Simulation summary

Q: What does r2SCAN+rVV10 give for Se_S (site 2 of 5) in TaW₃S₅Te₃ (space group Pm) (1-in-10 replacement)?
A: The near-Fermi-level density of states (DOS, window half-width ≈ 0.4 eV) is 0.312 states/eV per atom.

Task: estimate the HSE06@PBE result for HfGeO₄ (hafnium germanate) (space group Cmmm).
Answer: calculated direct band gap 3.440 eV

Task: estimate the r2SCAN0 result for Ba substituting for Cs in CsKPdH4 (space group I-4m2) (1 in 4).
Answer: calculated E_LUMO − E_HOMO 0.000 eV

Task: estimate the DFT-r2SCAN result for Al substituting for Mg (11-fold site) in BaMg6Ag4 (space group P-6m2) (1 in 18).
Answer: lattice parameter a 7.967 Å, unit-cell edge length c 4.539 Å, average distance from the impurity site to the 11 nearest atoms 3.039 Å and relative change in mean atomic volume -1.046 %

Task: estimate the DFT-HSE06 result for Bi_Te (site 2 of 4) in BaCu₆SeTe₆ (space group P2) (1-in-12 replacement).
Answer: calculated E_LUMO − E_HOMO 0.000 eV

Task: estimate the HISS+SOC result for a (010)-oriented surface of TaMo (space group C2/m) (9.0 Å thick).
Answer: calculated energy gap 0.00 eV

Q: What does PET-OMat-S (machine-learned potential) give for TiMoAl₂ (space group Imm2)?
A: The E_form is -0.28 eV/atom.

Task: estimate the DFT-r2SCAN result for Ca₄Bi₂O (space group I4/mmm).
Answer: lattice parameter a 4.743 Å, unit-cell edge length c 16.52 Å, ρ 5.309 g/cm3, mean nearest-neighbour distance 2.714 Å and Bi–neighbour distance averaged over the 9 closest atoms 3.335 Å
As measured, it has a = 4.719 Å.

Task: estimate the DFT-PBEsol result for a (001) slab of GeO₂ (germanium oxide) (thickness ≈ 10 Å, Se substituted for the outermost O).
Answer: conduction band minimum below the vacuum level 4.71 eV

Task: estimate the DFT-HSE06 result for a (11-20)-oriented surface of Rb₂LiRhH₆ (space group P-3m1) (11.8 Å thick).
Answer: surface energy σ 0.32 J/m^2

Task: estimate the DFT (LDA) result for a (001)-oriented surface of HgCd₂ (space group I4/mmm) (13.0 Å thick) (remark: doubtful).
Answer: near-Fermi-level density of states (DOS, window half-width ≈ 0.2 eV) 0.465 states/eV per atom

Task: estimate the DFT-r2SCAN result for a (001)-oriented surface of SrNiO₃ (strontium nickelate) (space group Pnma) (5.3 Å thick).
Answer: surface energy σ 0.92 J/m^2